Calculated properties

rhombohedral Cu2I6Te (space group R-3) | PET-OMat-S+D3(BJ) (machine-learned potential) | lowest optical phonon at the zone centre (negative if imaginary): 29.50 cm⁻¹
hexagonal Ag5Pt (space group P-62m) | TM | calculated band gap: 0.00 eV
tetragonal CoIrW2 (space group I4/mmm) | TPSS | calculated band gap: 0.00 eV
orthorhombic Bi3Ca2Cd2K4Sb (space group Fmm2) | DFT (PBEsol) | transverse speed of sound in a polycrystal: 1.578 km/s | elastic Debye temperature: 159.9 K
monoclinic N4Nb3O4Ta (space group Cm) | DFT (PBEsol) | volume: 13.4 Å³/atom
cubic CuNi2Sb (space group Fm-3m) | BEEF-vdW | lowest optical phonon at the zone centre (negative if imaginary): 144.5 cm⁻¹
rhombohedral CaCdO2 (space group R-3m) | DFT (PBEsol) | formation energy: -2.08 eV/atom
δ-lithium aluminum oxide | GW (G₀W₀@r²SCAN) | calculated smallest direct gap: 9.590 eV
hexagonal Cu4PtSr (space group P-6m2) | PET-OMAD-S (machine-learned potential) | formation energy: -0.22 eV/atom
rhombohedral magnesium oxide (space group R3m), keeping the ZnO lattice | HSEsol | calculated band gap: 5.33 eV; vs expt.: unstrained MgO (phase not stated): band gap = 7.8 eV (bulk value, approximate)
HfTiNbSn (space group P4mm) | HSE06 hybrid DFT | volume: 19.5 Å³/atom
monoclinic Au2CuSn (space group Pm) | MACE-MPA-0 (machine-learned potential) | formation energy: 0.00 eV/atom
hexagonal molybdenum phosphide, biaxially strained by -1% in the (11-20) plane | HSE06 hybrid DFT (remark: without LO-TO splitting) | highest zone-center phonon frequency: 433 cm-1; vs expt.: unstrained MoP (P-6m2): highest zone-centre phonon = 409 cm⁻¹ (single crystal, Raman at room temperature)
cubic CMgZr3 (space group Pm-3m) | DFT-LDA (remark: without LO-TO splitting) | highest zone-center phonon frequency: 594 cm-1
epsilon-InSe (space group P-6m2), +1.12% shear strain between [1-100] and [0001] | r²SCAN+D3(BJ) (remark: without LO-TO splitting) | highest zone-center phonon frequency: 229 cm-1; vs expt.: unstrained InSe (P-6m2): highest zone-centre phonon = 226 cm⁻¹ (Raman scattering)
rhombohedral Cl6InLuTl2 (space group R3) | PET-OMat-S (machine-learned potential) | shear modulus (Hill average): 4.07 GPa | Young's modulus (Hill average): 11.16 GPa | elastic constant C11: 24.63 GPa | elastic constant C12: 17.23 GPa | elastic constant C13: 11.87 GPa | elastic constant C33: 13.14 GPa